In experiments on SrLaGaO4 (tetragonal, I4/mmm), the electronic permittivity is 4.02 (along c, infrared reflectance). In experiments on SrLaGaO4 (alloy, I4/mmm), the refractive index is 2.0189 (in the basal plane, ellipsometry at 488 nm). Calculations on SrLaGaO4 [I4mm] with r2SCAN yield a minimum optical phonon frequency ω$_{min}$ at the Γ point (imaginary modes negative) of 99.89 cm⁻¹, an ε$_∞$ (isotropic average) of 4.213, a long-wavelength index of refraction (isotropic average) of 2.053 and a birefringence Δn (n$_e$ − n$_o$) of 0.039.

With PET-OMat-S (machine-learned potential), we obtain for Zr8FeCoZn2 [I4/mmm] a minimum optical phonon frequency ω$_{min}$ at the Γ point (imaginary modes negative) of 59.84 cm⁻¹.